DFT results

r²SCAN gives a Ti5VN6(100) slab (C2/m) (6.3-Å-thick slab) a surface energy of 1.33 J/m2.
GGA-PBEsol gives Ru3Al (Immm) a formation energy of -0.11 eV/atom.
GGA-PBEsol predicts that a neutral missing Pd atom in BaPd2As2 (P2/m) (30-atom supercell, elemental reference states) has a formation energy of 0.92 eV.
PET-MAD-S 1.6 (machine-learned potential) predicts that a TiW(001) slab (P2_1/m) (5.1-Å-thick slab) has a surface energy of 2.81 J/m2.
optB88-vdW gives LaLuSc2Al4O12 (C2/m) a hole mass (harmonic mean over directions) of 1.536 m_e.
GGA-PBE predicts that C substituting for N in a sheet of BN (1 in 16) has a calculated widest gap near the Fermi level of 3.493 eV and a calculated gap between filled and empty levels of 0.661 eV.
As measured, Au (Fm-3m) has a bulk modulus of 167 GPa (fcc, commercial purity). GGA-PBE gives Au a bulk modulus of 139 GPa.
DFT-LDA predicts that Sb at the S position in a sheet of Nb2CS2 (with 12.5% antimony) (remark: doubtful) has a work function of 5.88 eV.
r²SCAN gives Ta3VO10 (Pm) a lattice constant a of 3.896 Å, a lattice constant b of 3.791 Å, a lattice constant c of 12.72 Å and a β of the conventional cell of 90.50 °.
MACE-MPA-0 (machine-learned potential) gives CoAg3 (Pm-3m) (remark: not the ground state) a transverse speed of sound in a polycrystal of 1.921 km/s and an elastic Debye temperature of 252.3 K.
In the lab, SnO2 (Pbcn) shows a band gap of 3.74 eV (film, optical transmission). PBE0@PBE gives α-PbO2-type SnO2 (Pbcn) a calculated band gap of 3.73 eV.
GGA-PBEsol predicts that a neutral missing In atom (site 3 of 3) in In5GaP6 (P-4m2) (supercell size: 24 atoms) (remark: doubtful: the moment doesn't fit the electron count, so bands are partly filled on this k-mesh) has a net spin moment of the cell of 1.267 μB and a largest spin moment on one atom of 0.115 μB.
PW91 gives a TiPtSi(010) slab (Pnma) (5.7-Å-thick slab) a work function of 4.61 eV.
PET-MAD-S 1.6 (machine-learned potential) gives Pt2SSe3 (C2/m) (remark: doubtful: it includes the strain energy of another functional's geometry) a formation energy of -0.43 eV/atom.
PET-OMAD-S (machine-learned potential) gives Mg substituting for Be in Be3P2 (Ia-3) (1 in 24) a substitution energy of -0.07 eV.
MS2 predicts that beta-brass (CuZn) (Pm-3m) has a density of states within about 0.4 eV of the Fermi level of 0.240 states/eV per atom.
Experimentally, undoped SnS2 (P-3m1) has a band gap of 2.28 eV (single crystal, 300 K, indirect, XPS and IPES). DFT-LDA predicts that Hf at the Sn position in 2H-SnS2 (P-3m1) (1-in-9 doping, with -2.4% equibiaxial strain parallel to (0001)) has a calculated widest gap near the Fermi level of 1.056 eV and a calculated gap between filled and empty levels of 1.056 eV.
PBE+D3(BJ) gives BiSbS2Te (P2/m) an electron effective mass of 0.21 m_e.
MACE-MPA-0 (machine-learned potential) gives Sr2TiNbO6 (I4/m) a formation energy of -3.12 eV/atom.
r²SCAN predicts that a NiAg(11-20) slab (P-6m2) (5.4-Å-thick slab) has a work function of 4.24 eV.
GGA-PBEsol gives a LiFeP(100) slab (P4/nmm) (3.6-Å-thick slab) (remark: doubtful) a density of states within about 0.2 eV of the Fermi level of 1.025 states/eV per atom.
GGA-PBE predicts that an AuAg3(0001) slab (P6_3/mmc) (7.2-Å-thick slab) has a work function of 4.62 eV.
GGA-PBE gives a (111)-oriented film of Ni (thickness ≈ 10 Å, Fe substituted for the outermost Ni) a magnetic moment of 1.37 μB/atom.
When BaZnPF (P4/nmm) is measured, a = 4.156 Å (powder). GGA-PBE predicts that BaZnPF (P4/nmm) has a lattice constant a of 4.171 Å and a lattice constant c of 9.519 Å.